[PBEsol+D3] triclinic C₂₀H₁₀N₄S₂ (P1̄, #2): calculated minimum direct band gap = 0.825 eV
[HSE06] orthorhombic Cd₃ZnSTeSe₂ (Amm2, #38): calculated minimum direct band gap = 0.909 eV
[r²SCAN0] rhombohedral InGaSSe (R3m, #160), +1.6% (0001) biaxial strain: calculated minimum direct band gap = 2.115 eV
[r2SCAN] 87R-SiC, +1.2% (112̄0) biaxial strain: calculated minimum direct band gap = 3.448 eV [expt.: unstrained SiC (3C, F-43m): smallest direct gap 6.0 eV (298 K)]
[B1WC] orthorhombic InB₃N₄ (Amm2, #38), ε_biax = +1.5% in the (010) plane, all other strains zero: calculated minimum direct band gap = 1.984 eV
[PBEsol+D3(BJ)] monoclinic C₆H₁₈SSi₂ (C2/c, #15): calculated minimum direct band gap = 4.613 eV
[HSE06] cubic lead zirconium selenide PbZrSe₃ (Pm3̄m, #221): calculated minimum direct band gap = 0.913 eV, median optical transition energy = 2.853 eV
[WC] orthorhombic vanadium molybdenum oxide V₂MoO₈ (Cmm2, #35): calculated minimum direct band gap = 1.266 eV
[HSE06] NaScSSe (R3m): calculated minimum direct band gap = 3.240 eV
[LDA] Pb2Cd4Se3Te3 (Cm), at 4.5 GPa: calculated minimum direct band gap = 0.779 eV
[GW (G₀W₀@r²SCAN)] triclinic copper bismuth tungsten oxide CuBiW₂O₈ (P1, #1), pressurized to 10 GPa: calculated minimum direct band gap = 0.844 eV [expt.: CuBiW2O8 (P1) at ambient pressure: smallest direct gap 1.95 eV (powder, optical absorption)]
[TPSSh] tetragonal magnesium zinc mercury telluride MgZnHg₂Te₄ (I4̄2m, #121), +2% (001) biaxial strain: calculated minimum direct band gap = 1.032 eV
[r2SCAN] orthorhombic Zn₂PN₃ (Cmce, #64): calculated minimum direct band gap = 2.149 eV
[r2SCAN] triclinic Mg₄Cd₄Te₃SSe₄ (P1, #1): calculated minimum direct band gap = 0.363 eV
[evGW@r²SCAN] Na2PtC6N6 (P-31m): calculated minimum direct band gap = 10.10 eV
[GW (G₀W₀@r²SCAN)] La2ScInO6 (P21/c), at 3 GPa: calculated minimum direct band gap = 5.651 eV
[HISS] cubic Kr (Im3̄m, #229), pressurized to 1 GPa: calculated minimum direct band gap = 9.387 eV [expt.: Kr (solid, Fm-3m) at ambient pressure: band gap 11.7 eV (20 K, optical absorption)]
[HISS] USbAsO₆, nanosheet: calculated minimum direct band gap = 4.644 eV
[HSE06] AgSnGaF6 (P3): calculated minimum direct band gap = 5.307 eV
[TASK] Ruddlesden-Popper Ba₂SnO₄ (I4/mmm, #139), +2% [110] uniaxial strain: calculated minimum direct band gap = 4.562 eV
[LDA] KMg4PAs2 (P4/mmm), at 3 GPa: calculated minimum direct band gap = 1.032 eV
[r2SCAN] monoclinic calcium titanium tin oxide Ca₂Ti₂SnO₈ (C2/m, #12), -3% [001] uniaxial strain: calculated minimum direct band gap = 3.562 eV
[PBEsol] monoclinic Cs₂Ba₂STe₂ (C2/m, #12), keeping the Cs₂Pb₂STe₂ lattice: calculated minimum direct band gap = 2.083 eV
[M06] tetragonal AuIn₅S₄Se₄ (P4̄2m, #111): calculated minimum direct band gap = 1.699 eV
[WC] brannerite-type ZnV₂O₆: calculated minimum direct band gap = 2.245 eV [expt.: smallest direct gap 2.6 eV (powder, diffuse reflectance)]
[HSE06+D3(BJ)] triclinic C₁₂H₁₀Cl₂HgN₂O₄ (P1̄, #2): calculated minimum direct band gap = 3.421 eV
[vdW-DF-C09] MgHgSn2O6 (R3): calculated minimum direct band gap = 1.276 eV
[PBEsol] tetragonal Pb₅S₂SeTe₂ (I4mm, #107), pressurized to 4 GPa (remark: doubtful: the gap is so narrow that the bands may be crossed or inverted): calculated minimum direct band gap = 0.198 eV
[HSE06] Ti3Si4C7 (R3m), +1.6% biaxial strain in the (0001) plane: calculated minimum direct band gap = 2.020 eV
[DD-r²SCANH] GeO2 (C2/m): calculated minimum direct band gap = 9.024 eV [expt.: GeO2 (rutile, P42/mnm): band gap 4.68 eV (10 K, optical absorption)]
[r2SCAN] titanium tin selenide TiSn₂Se₆, nanosheet: calculated minimum direct band gap = 0.818 eV
[r²SCANh] rhombohedral InAl₃Sb₂As₂ (R3m, #160), ε_biax = -2.25% in the (0001) plane, all other strains zero: calculated minimum direct band gap = 0.671 eV